Simulation summary

Task: estimate the PBEsol result for Ba4BrFP2 (P2/m).
Answer: V/N 33 Å³/atom

Q: What does rMS-RPBEl give for Mg3ZnCd (Imm2) (at 0.5 GPa)?
A: The V/N is 21 Å³/atom.

Q: What does PBEsol give for La3MgO (Pm-3m)?
A: The V/N is 26 Å³/atom.

Task: estimate the r2SCAN result for AlAs4BGa2 (P-42m).
Answer: V/N 20 Å³/atom

Task: estimate the r2SCAN result for Hg4S3Se (P3m1).
Answer: V/N 27 Å³/atom

Task: estimate the LDA result for 1T-Se2V (P-3m1) (-1.6% (0001) biaxial strain) (remark: doubtful).
Answer: V/N 18 Å³/atom

Q: What does r2SCAN give for AsTa (I4_1md) (uniaxially strained by +0.5% along [001])?
A: The V/N is 17 Å³/atom.

Q: What does r2SCAN give for Au2Mn (I4/mmm)?
A: The V/N is 17 Å³/atom.

Q: What does PBEsol give for Ga5InP5Sb (P3m1) (-1.2% (0001) biaxial strain)?
A: The V/N is 22 Å³/atom.

Q: What does OFR2 give for CoSi (Pnma) (uniaxially strained by -0.5% along [010])?
A: The V/N is 11 Å³/atom.

In the lab, Se2W (P63/mmc) shows a volume of 20.26 Å³/atom (diffraction).
Task: estimate the r²SCAN+D3(BJ) result for 2H-Se2W.
Answer: V/N 21 Å³/atom

Q: What does GFN1-xTB (tight binding) give for Pb4SSe2Te (R3m) (external pressure of 3 GPa)?
A: The V/N is 25 Å³/atom.